First-principles data

With r2SCAN meta-GGA, we obtain for an orthorhombic Sn<sub>3</sub>Ga<sub>2</sub>Sm<sub>3</sub>(100) slab in #63 a γ<sub>surf</sub> of 0.95 J/m². With Boltzmann equation in PET-OMat, on a structure that the potential relaxed and DFT didn't, we obtain for MgPdTe in F-43m (temperature: 300) (remark: without scattering by electrons; metallic, and in good metals electrons carry most of the heat; the lattice part leaves out scattering by electrons, so may be too high) a MLIP-BTE κ<sub>l</sub> ∥ b at 300 K of 2.80 W/m-K and a phonon thermal conductivity along the c axis at 300 K from the BTE with an ML potential of 2.80 W/m-K. Calculations on orthorhombic SnInAgS<sub>4</sub> in #74 with r²SCAN+rVV10 yield a r2SCAN-BTE κ<sub>l</sub> ∥ a at 300 K of 2.48 W/m-K, a BTE-calculated b-direction phonon thermal conductivity κ<sub>ph</sub> at 300 K in r2SCAN of 2.05 W/m-K, a lattice thermal conductivity along the c axis at 300 K (BTE, r2SCAN) of 2.59 W/m-K, a κ-weighted median phonon MFP (r2SCAN, BTE, 300 K) of 53.7 nm, a directionally averaged lattice thermal conductivity κ<sub>l</sub> at 300 K for a monoisotopic composition (Peierls–Boltzmann equation, r2SCAN) of 2.38 W/m-K and a four-phonon scattering rate of heat-carrying phonons normalized to their total rate at 300 K (Boltzmann equation, r2SCAN functional) of 9.6 %. With r2SCAN meta-GGA, we obtain for zinc-blende BeSe in F-43m a r2SCAN-calculated ε<sub>inf</sub> of 5.56. In experiments on it, the electronic permittivity is 6.1.